Simulation summary

- NaSb [Fd-3m]: LDA+SOC theoretical E<sub>g</sub> 0.00 eV; vs measured: NaSb (monoclinic, P21/c): band gap 0.8 eV (approximate)
- Ba<sub>2</sub>CaTi<sub>3</sub>O<sub>9</sub> [Amm2, no. 38], (001) biaxial strain, ε = +1.5%: rigid-ion Morse (force field) (remark: doubtful) strain energy 5.793 meV per atom, average of the two in-plane principal stresses (tension taken as positive) 4.892 GPa
- SnO (tin(II) oxide) [Pmn2<sub>1</sub>, no. 31], (010) biaxial strain, ε = -1.2%: DFT-LDA average volume per atom 17.4 Å³ per atom; vs measured: unstrained SnO (P4/nmm): volume 17.48 Å³/atom (diffraction)
- MgAl<sub>2</sub>HfO<sub>6</sub> [P4/mmm, no. 123]: GGA-PBEsol conduction-band effective mass 0.35 m_0
- Ga5AlP6 [C222], +2.4% biaxial strain in the (001) plane: r2SCAN meta-GGA lowest q = 0 optical phonon frequency ν<sub>opt</sub> (minus sign if imaginary) 102.9 cm^-1, average ε<sub>∞</sub> 9.185, long-wavelength refractive index n<sub>∞</sub> averaged over polarisation directions 3.031
- CdI2-type iron dibromide [P-3m1, no. 164], -1% strain applied along the [11-20] axis: r2SCAN+rVV10 total magnetic moment per atom 1.33 μB/atom; vs measured: unstrained FeBr2 (P-3m1): saturation moment per atom 1.416 μB (in a saturating field, 4.2 K, magnetization above the metamagnetic transition at 3.15 T)
- ordered GaSe<sub>0.5</sub>S<sub>0.5</sub> [P-6m2, no. 187], -1% strain applied along the [1-100] axis: PET-OMAD-S+D3(BJ) (machine-learned potential) average volume per atom 21.4 Å³ per atom
- TiNiSi<sub>2</sub> [P4/mmm, no. 123], (110) biaxial strain, ε = +1.5%: GGA-PBEsol N(E) within ~0.2 eV of E<sub>F</sub> 0.494 states/eV per atom, average Fermi velocity 4.050 10⁵ m/s, strain energy 5.350 meV per atom, average of the two in-plane principal stresses (tension taken as positive) 4.646 GPa
- Fe<sub>6</sub>GaSi [P4/mmm, no. 123], at 10 GPa: GGA-PBE N(E) within ~0.2 eV of E<sub>F</sub> 0.606 states/eV per atom, spin polarization near the Fermi level -37.59 %, largest local magnetic moment (spin contribution) 2.281 μ_B
- orthorhombic CaTiO3 [Pnma], +2% biaxial strain in the (001) plane, other dimensions held: GGA-PBEsol conduction-band effective mass 0.70 m_0
- Pt<sub>3</sub>Ni<sub>3</sub>Pb<sub>2</sub> [P-4m2, no. 115]: vdW-DF-C09 average volume per atom 15.4 Å³ per atom
- GaB<sub>5</sub>N<sub>4</sub>P<sub>2</sub> [Amm2, no. 38], at 1.5 GPa: PBE+D3(BJ) longest N–X distance (X = first-shell neighbor) 1.588 angstrom, volume change -4.414 %
- SrMn<sub>2</sub>O<sub>4</sub> [C2/c, no. 15]: MACE-MPA-0 (machine-learned potential) (remark: without LO-TO splitting) ω<sub>max</sub>(Γ) 592 cm^-1
- YNbFe<sub>4</sub> [F-43m, no. 216]: r2SCAN meta-GGA total magnetic moment per atom 1.12 μB/atom
- TaWMo<sub>2</sub>Se<sub>8</sub> [Pmm2, no. 25], (010) biaxial strain, ε = +1%: GFN1-xTB (tight binding) N(E) within ~0.4 eV of E<sub>F</sub> 0.302 states/eV per atom, strain energy 2.049 meV per atom, average of the two in-plane principal stresses (tension taken as positive) 1.674 GPa
- ordered GeSe<sub>0.5</sub>Te<sub>0.5</sub>, 2D slab, uniaxial strain of +2% in the sheet plane, transverse to the shortest primitive vector, no Poisson relaxation: DFT-LDA (remark: doubtful) conduction-band effective mass 0.61 m_0
- BaZnF<sub>4</sub> (barium zinc fluoride) [Cmc2<sub>1</sub>, no. 36]: r2SCAN meta-GGA average volume per atom 14.8 Å³ per atom; vs measured: volume 14.72 Å³/atom (113 K, diffraction)
- KTaO<sub>3</sub> (potassium metatantalate) [R-3, no. 148]: GGA-PBEsol lowest q = 0 optical phonon frequency ν<sub>opt</sub> (minus sign if imaginary) 94.87 cm^-1
- AgCuIn [I4mm, no. 107]: MACE-MPA-0 (machine-learned potential) formation enthalpy 0.04 eV per atom
- 4H-carborundum [P6<sub>3</sub>mc, no. 186], (0001) biaxial strain, ε = +2.4%: PET-OMAD-S+D3(BJ) (machine-learned potential) lowest q = 0 optical phonon frequency ν<sub>opt</sub> (minus sign if imaginary) 186.5 cm^-1
- Ag<sub>2</sub>Cd [I4/mmm, no. 139]: SCAN theoretical E<sub>g</sub> 0.00 eV
- CoFe [Cmmm]: GGA-PBEsol N(E) within ~0.2 eV of E<sub>F</sub> 0.907 states/eV per atom, average Fermi velocity 3.456 10⁵ m/s, spin polarization near the Fermi level -64.21 %, arithmetic mean of the Voigt and Reuss shear moduli 97.08 GPa, Hill-averaged Young's modulus 253.8 GPa, largest local magnetic moment (spin contribution) 2.520 μ_B; vs measured: CoFe (ordered CsCl type, Pm-3m): ordered moment 3.05 μB (for Fe, approximate)
- Ca<sub>2</sub>TiVO<sub>6</sub> [P4/mmm, no. 123]: SevenNet-l3i5 (machine-learned potential) (remark: without LO-TO splitting) ω<sub>max</sub>(Γ) 673 cm^-1
- ordered InSb<sub>0.25</sub>As<sub>0.75</sub> [P-43m, no. 215]: DFT-LDA compression modulus 56 GPa